Crystal, Space group, Case, Theory, Remark, Result, measured
ZrO₂, C2/m, "(110) face, 9.0 Å thick", HISS+SOC, -, calculated min. direct gap 6.830 eV, "bulk ZrO2 (monoclinic, P21/c): smallest direct gap 5.3 eV (electron energy loss spectroscopy)"
HfZrS₂Se₂, Cm, -, sX-LDA, -, calculated min. direct gap 1.052 eV, -
α-Rb2Te, Pnma, "(001) surface, 10.9 Å film", HSE06, -, calculated min. direct gap 2.295 eV, -
Ga₂BiSbO₈, Cmmm, "(010) face, 10.0 Å thick", HSE06, -, calculated min. direct gap 2.050 eV, -
PtSnS, Pca2₁, "(100) face, 6.1 Å thick", HSE06, -, calculated min. direct gap 1.830 eV, -
CaScCuSe3, P21/m, "(001) surface, 16.9 Å film", r2SCAN, -, calculated min. direct gap 0.639 eV, -
K2CdSnS4, I-42m, "(001) surface, 6.7 Å film", r2SCAN, -, calculated min. direct gap 0.811 eV, -
In2SiS2Se, P-1, "sheet, 1 layer", HISS, -, calculated min. direct gap 2.945 eV, -
Zn₆Se₅Te, P31m, "(101̄0) face, 6.0 Å thick", r2SCAN, -, calculated min. direct gap 2.753 eV, -
InSe2, C2/m, -, HSE03, -, calculated min. direct gap 1.153 eV, -
BaScAuTe₃, Cmcm, -, HSEsol, -, calculated min. direct gap 0.993 eV, -
Cs₂AuBr₇, I4/mmm, "(100) face, 8.0 Å thick", r2SCAN, -, calculated min. direct gap 1.576 eV, -
Y2SSe2, Immm, -, PBEsol, -, calculated min. direct gap 1.389 eV, -
GeSe, R3̄m, "ultrathin sheet, 2 monolayers", HSE06, -, calculated min. direct gap 1.294 eV; hole eff. mass (directional harmonic avg.) 0.249 m_0, "GeSe (Pnma): smallest direct gap 1.52 eV (nanostructure, 4 layers, diffuse reflectance)"
Cs2CaSe2, Ibam, -, LDA, -, calculated min. direct gap 2.275 eV, -
B₄PAs₂Sb, Cm, -, HSE06, -, calculated min. direct gap 1.768 eV, -
Ag2HgSI2, Cmc21, "(100) surface, 13.6 Å film", HSE06, -, calculated min. direct gap 2.486 eV, -
β-NaGaO₂, -, "(010) face, 3.6 Å thick", HSE03, -, calculated min. direct gap 3.509 eV, -
YLuO₃, R3c, "(112̄0) face, 11.4 Å thick", r²SCAN+D3(BJ), -, calculated min. direct gap 3.739 eV, -
beta-Ge₃N₄, P6₃/m, "(0001) face, 7.7 Å thick", HSE06, -, calculated min. direct gap 2.228 eV, -
Ca2MgO3, Immm, "(001) surface, 4.9 Å film", HSE06, -, calculated min. direct gap 2.533 eV, -
Al₂BAs₃, I4̄m2, "(100) face, 7.5 Å thick", N12-SX, -, calculated min. direct gap 1.557 eV, -
InGeI₃, Cmcm, "(110) face, 16.5 Å thick", r2SCAN, "doubtful: the cells may differ in a second way, such as a distortion that only some of them made, so their differences needn't come from the stated change", calculated min. direct gap 2.061 eV, -
BiGaO3, R-3, "(11-20) surface, 10.3 Å film", optPBE-vdW, -, calculated min. direct gap 2.834 eV, -
Bi₂PoSe₂, R3m, -, r²SCAN+rVV10, -, calculated min. direct gap 0.496 eV, -
TeAsI, P2₁/m, -, HISS+SOC, -, calculated min. direct gap 1.354 eV, -
TlCdInBr₆, P312, "(112̄0) face, 3.5 Å thick", HISS, -, calculated min. direct gap 5.015 eV, -
AgBSe₂, I4̄2d, "(110) face, 10.0 Å thick", PBEsol, -, calculated min. direct gap 1.493 eV, -
MgSn₄Te₅, R3̄m, "(112̄0) face, 4.4 Å thick", HSE06, -, calculated min. direct gap 1.779 eV, -
LiC₂HO₂, P1̄, "(010) face, 9.4 Å thick", HSE06@PBE, -, calculated min. direct gap 4.467 eV, -
Ca₂LaBiO₆, R3̄, "(112̄0) face, 9.0 Å thick", SOGGA, -, calculated min. direct gap 1.784 eV, -
CuGaSTe, Cc, -, HSE12s, -, calculated min. direct gap 1.855 eV, -